DFT results

With a learned potential, on a structure that the potential relaxed and DFT didn't, we obtain for monoclinic Ti6BN5 [#12] a volume after relaxation with a machine-learning interatomic potential instead of DFT of 9.65 Å³/atom, a MLIP formation energy (MLIP-relaxed structure, no DFT relaxation) of -1.588 eV/atom and a machine-learned force field energy above the hull of competing phases (MLFF-optimised geometry, not optimised by DFT) of 76 meV per atom.
With a learned potential, on a structure that the potential relaxed and DFT didn't, we obtain for orthorhombic BeVF4 [#63] a volume after relaxation with a machine-learning interatomic potential instead of DFT of 11.31 Å³/atom, a MLIP formation energy (MLIP-relaxed structure, no DFT relaxation) of -3.218 eV/atom and a machine-learned force field energy above the hull of competing phases (MLFF-optimised geometry, not optimised by DFT) of 33 meV per atom.
Calculations on orthorhombic B5CN4 [#51] with a learned potential, on a structure that the potential relaxed and DFT didn't yield a volume after relaxation with a machine-learning interatomic potential instead of DFT of 6.00 Å³/atom, a MLIP formation energy (MLIP-relaxed structure, no DFT relaxation) of -1.000 eV/atom and a machine-learned force field energy above the hull of competing phases (MLFF-optimised geometry, not optimised by DFT) of 82 meV per atom.
Calculations on trigonal Bi3SbAs2 [#156] with a learned potential, on a structure that the potential relaxed and DFT didn't yield a volume after relaxation with a machine-learning interatomic potential instead of DFT of 29.38 Å³/atom, a MLIP formation energy (MLIP-relaxed structure, no DFT relaxation) of 0.036 eV/atom and a machine-learned force field energy above the hull of competing phases (MLFF-optimised geometry, not optimised by DFT) of 40 meV per atom.
With a learned potential, on a structure that the potential relaxed and DFT didn't, we obtain for cubic WAl4 [#229] a volume after relaxation with a machine-learning interatomic potential instead of DFT of 20.32 Å³/atom, a MLIP formation energy (MLIP-relaxed structure, no DFT relaxation) of 0.031 eV/atom and a machine-learned force field energy above the hull of competing phases (MLFF-optimised geometry, not optimised by DFT) of 200 meV per atom.
With a learned potential, on a structure that the potential relaxed and DFT didn't, we obtain for hexagonal KBeP [#194] a volume after relaxation with a machine-learning interatomic potential instead of DFT of 20.47 Å³/atom, a MLIP formation energy (MLIP-relaxed structure, no DFT relaxation) of -0.547 eV/atom and a machine-learned force field energy above the hull of competing phases (MLFF-optimised geometry, not optimised by DFT) of 13 meV per atom.
Calculations on cubic Ba4Cu6ZnGe4P12 [#217] with a learned potential, on a structure that the potential relaxed and DFT didn't yield a volume after relaxation with a machine-learning interatomic potential instead of DFT of 19.07 Å³/atom, a MLIP formation energy (MLIP-relaxed structure, no DFT relaxation) of -0.441 eV/atom and a machine-learned force field energy above the hull of competing phases (MLFF-optimised geometry, not optimised by DFT) of 95 meV per atom.
Calculations on trigonal Ga2Zr3N5 [#156] with a learned potential, on a structure that the potential relaxed and DFT didn't yield a volume after relaxation with a machine-learning interatomic potential instead of DFT of 11.88 Å³/atom, a MLIP formation energy (MLIP-relaxed structure, no DFT relaxation) of -1.238 eV/atom and a machine-learned force field energy above the hull of competing phases (MLFF-optimised geometry, not optimised by DFT) of 181 meV per atom.
Calculations on Ti2Nb3N5 [I4/mmm] with a learned potential, on a structure that the potential relaxed and DFT didn't yield a volume after relaxation with a machine-learning interatomic potential instead of DFT of 10.11 Å³/atom, a MLIP formation energy (MLIP-relaxed structure, no DFT relaxation) of -1.380 eV/atom and a machine-learned force field energy above the hull of competing phases (MLFF-optimised geometry, not optimised by DFT) of 104 meV per atom.
Calculations on trigonal Be2ScN2 [#164] with a learned potential, on a structure that the potential relaxed and DFT didn't yield a volume after relaxation with a machine-learning interatomic potential instead of DFT of 8.09 Å³/atom, a MLIP formation energy (MLIP-relaxed structure, no DFT relaxation) of -1.290 eV/atom and a machine-learned force field energy above the hull of competing phases (MLFF-optimised geometry, not optimised by DFT) of 181 meV per atom.
Calculations on TmSbO [P4/nmm] with a learned potential, on a structure that the potential relaxed and DFT didn't yield a volume after relaxation with a machine-learning interatomic potential instead of DFT of 19.50 Å³/atom, a MLIP formation energy (MLIP-relaxed structure, no DFT relaxation) of -2.416 eV/atom and a machine-learned force field energy above the hull of competing phases (MLFF-optimised geometry, not optimised by DFT) of 58 meV per atom.
With a learned potential, on a structure that the potential relaxed and DFT didn't, we obtain for rhombohedral CaBi2O4 [#166] a volume after relaxation with a machine-learning interatomic potential instead of DFT of 15.74 Å³/atom, a MLIP formation energy (MLIP-relaxed structure, no DFT relaxation) of -1.544 eV/atom and a machine-learned force field energy above the hull of competing phases (MLFF-optimised geometry, not optimised by DFT) of 290 meV per atom.
Calculations on Ti9PbTe [R3m] with a learned potential, on a structure that the potential relaxed and DFT didn't yield a volume after relaxation with a machine-learning interatomic potential instead of DFT of 17.94 Å³/atom, a MLIP formation energy (MLIP-relaxed structure, no DFT relaxation) of -0.043 eV/atom and a machine-learned force field energy above the hull of competing phases (MLFF-optimised geometry, not optimised by DFT) of 161 meV per atom.
With a learned potential, on a structure that the potential relaxed and DFT didn't, we obtain for trigonal ScZrNb13 [#156] a volume after relaxation with a machine-learning interatomic potential instead of DFT of 18.38 Å³/atom, a MLIP formation energy (MLIP-relaxed structure, no DFT relaxation) of 0.067 eV/atom and a machine-learned force field energy above the hull of competing phases (MLFF-optimised geometry, not optimised by DFT) of 70 meV per atom.
Experiment gives SeO2 (P42/mbc) a volume of 14.75 Å³/atom (286 K, diffraction) and a formation enthalpy of -236.1 kJ/mol, or -0.8157 eV/atom (298 K). With a learned potential, on a structure that the potential relaxed and DFT didn't, we obtain for trigonal SeO2 [#144] a volume after relaxation with a machine-learning interatomic potential instead of DFT of 15.05 Å³/atom, a MLIP formation energy (MLIP-relaxed structure, no DFT relaxation) of -0.710 eV/atom and a machine-learned force field energy above the hull of competing phases (MLFF-optimised geometry, not optimised by DFT) of 86 meV per atom.
Calculations on Pt2Cu3 [P63/mmc] with a learned potential, on a structure that the potential relaxed and DFT didn't yield a volume after relaxation with a machine-learning interatomic potential instead of DFT of 13.14 Å³/atom, a MLIP formation energy (MLIP-relaxed structure, no DFT relaxation) of -0.130 eV/atom and a machine-learned force field energy above the hull of competing phases (MLFF-optimised geometry, not optimised by DFT) of 35 meV per atom.
With a learned potential, on a structure that the potential relaxed and DFT didn't, we obtain for Sc3OS3 [I4132] a volume after relaxation with a machine-learning interatomic potential instead of DFT of 17.07 Å³/atom, a MLIP formation energy (MLIP-relaxed structure, no DFT relaxation) of -2.345 eV/atom and a machine-learned force field energy above the hull of competing phases (MLFF-optimised geometry, not optimised by DFT) of 282 meV per atom.
With a learned potential, on a structure that the potential relaxed and DFT didn't, we obtain for monoclinic CsHfZr3N2Te4 [#6] a volume after relaxation with a machine-learning interatomic potential instead of DFT of 24.83 Å³/atom, a MLIP formation energy (MLIP-relaxed structure, no DFT relaxation) of -1.230 eV/atom and a machine-learned force field energy above the hull of competing phases (MLFF-optimised geometry, not optimised by DFT) of 196 meV per atom.
Calculations on Ti4AlC3 [P63/mmc] with a learned potential, on a structure that the potential relaxed and DFT didn't yield a volume after relaxation with a machine-learning interatomic potential instead of DFT of 11.95 Å³/atom, a MLIP formation energy (MLIP-relaxed structure, no DFT relaxation) of -0.800 eV/atom and a machine-learned force field energy above the hull of competing phases (MLFF-optimised geometry, not optimised by DFT) of 36 meV per atom.
With a learned potential, on a structure that the potential relaxed and DFT didn't, we obtain for HfAsTe [P4/nmm] a volume after relaxation with a machine-learning interatomic potential instead of DFT of 22.65 Å³/atom, a MLIP formation energy (MLIP-relaxed structure, no DFT relaxation) of -0.874 eV/atom and a machine-learned force field energy above the hull of competing phases (MLFF-optimised geometry, not optimised by DFT) of 101 meV per atom.
Calculations on orthorhombic LaRu2IrB2 [#65] with a learned potential, on a structure that the potential relaxed and DFT didn't yield a volume after relaxation with a machine-learning interatomic potential instead of DFT of 13.47 Å³/atom, a MLIP formation energy (MLIP-relaxed structure, no DFT relaxation) of -0.516 eV/atom and a machine-learned force field energy above the hull of competing phases (MLFF-optimised geometry, not optimised by DFT) of 20 meV per atom.
With a learned potential, on a structure that the potential relaxed and DFT didn't, we obtain for orthorhombic Co2NiGaSn2 [#65] a volume after relaxation with a machine-learning interatomic potential instead of DFT of 15.97 Å³/atom, a MLIP formation energy (MLIP-relaxed structure, no DFT relaxation) of -0.207 eV/atom and a machine-learned force field energy above the hull of competing phases (MLFF-optimised geometry, not optimised by DFT) of 59 meV per atom.
Calculations on cubic Nd4MgGa6Al6 [#229] with a learned potential, on a structure that the potential relaxed and DFT didn't yield a volume after relaxation with a machine-learning interatomic potential instead of DFT of 20.14 Å³/atom, a MLIP formation energy (MLIP-relaxed structure, no DFT relaxation) of -0.514 eV/atom and a machine-learned force field energy above the hull of competing phases (MLFF-optimised geometry, not optimised by DFT) of 17 meV per atom.
Calculations on tetragonal Gd3RuON4 [#140] with a learned potential, on a structure that the potential relaxed and DFT didn't yield a volume after relaxation with a machine-learning interatomic potential instead of DFT of 13.17 Å³/atom, a MLIP formation energy (MLIP-relaxed structure, no DFT relaxation) of -1.326 eV/atom and a machine-learned force field energy above the hull of competing phases (MLFF-optimised geometry, not optimised by DFT) of 315 meV per atom.
With a learned potential, on a structure that the potential relaxed and DFT didn't, we obtain for tetragonal TiW3Si8 [#123] a volume after relaxation with a machine-learning interatomic potential instead of DFT of 13.50 Å³/atom, a MLIP formation energy (MLIP-relaxed structure, no DFT relaxation) of -0.311 eV/atom and a machine-learned force field energy above the hull of competing phases (MLFF-optimised geometry, not optimised by DFT) of 39 meV per atom.
Calculations on V6W3Zn [R-3m] with a learned potential, on a structure that the potential relaxed and DFT didn't yield a volume after relaxation with a machine-learning interatomic potential instead of DFT of 14.20 Å³/atom, a MLIP formation energy (MLIP-relaxed structure, no DFT relaxation) of -0.018 eV/atom and a machine-learned force field energy above the hull of competing phases (MLFF-optimised geometry, not optimised by DFT) of 44 meV per atom.
With a learned potential, on a structure that the potential relaxed and DFT didn't, we obtain for tetragonal ZrCoNiB2C [#119] a volume after relaxation with a machine-learning interatomic potential instead of DFT of 9.94 Å³/atom, a MLIP formation energy (MLIP-relaxed structure, no DFT relaxation) of -0.461 eV/atom and a machine-learned force field energy above the hull of competing phases (MLFF-optimised geometry, not optimised by DFT) of 125 meV per atom.
Calculations on rhombohedral Sc3CS2 [#166] with a learned potential, on a structure that the potential relaxed and DFT didn't yield a volume after relaxation with a machine-learning interatomic potential instead of DFT of 15.92 Å³/atom, a MLIP formation energy (MLIP-relaxed structure, no DFT relaxation) of -1.718 eV/atom and a machine-learned force field energy above the hull of competing phases (MLFF-optimised geometry, not optimised by DFT) of 51 meV per atom.
Calculations on HfBe2C2 [P-3m1] with a learned potential, on a structure that the potential relaxed and DFT didn't yield a volume after relaxation with a machine-learning interatomic potential instead of DFT of 9.16 Å³/atom, a MLIP formation energy (MLIP-relaxed structure, no DFT relaxation) of -0.589 eV/atom and a machine-learned force field energy above the hull of competing phases (MLFF-optimised geometry, not optimised by DFT) of 65 meV per atom.
Calculations on hexagonal Ba2CuSiS [#194] with a learned potential, on a structure that the potential relaxed and DFT didn't yield a volume after relaxation with a machine-learning interatomic potential instead of DFT of 27.76 Å³/atom, a MLIP formation energy (MLIP-relaxed structure, no DFT relaxation) of -1.103 eV/atom and a machine-learned force field energy above the hull of competing phases (MLFF-optimised geometry, not optimised by DFT) of 81 meV per atom.
Calculations on cubic ScIrAl2 [#225] with a learned potential, on a structure that the potential relaxed and DFT didn't yield a volume after relaxation with a machine-learning interatomic potential instead of DFT of 15.18 Å³/atom, a MLIP formation energy (MLIP-relaxed structure, no DFT relaxation) of -0.732 eV/atom and a machine-learned force field energy above the hull of competing phases (MLFF-optimised geometry, not optimised by DFT) of 201 meV per atom.
Calculations on rhombohedral BiCdIn2O6 [#146] with a learned potential, on a structure that the potential relaxed and DFT didn't yield a volume after relaxation with a machine-learning interatomic potential instead of DFT of 13.33 Å³/atom, a MLIP formation energy (MLIP-relaxed structure, no DFT relaxation) of -1.454 eV/atom and a machine-learned force field energy above the hull of competing phases (MLFF-optimised geometry, not optimised by DFT) of 90 meV per atom.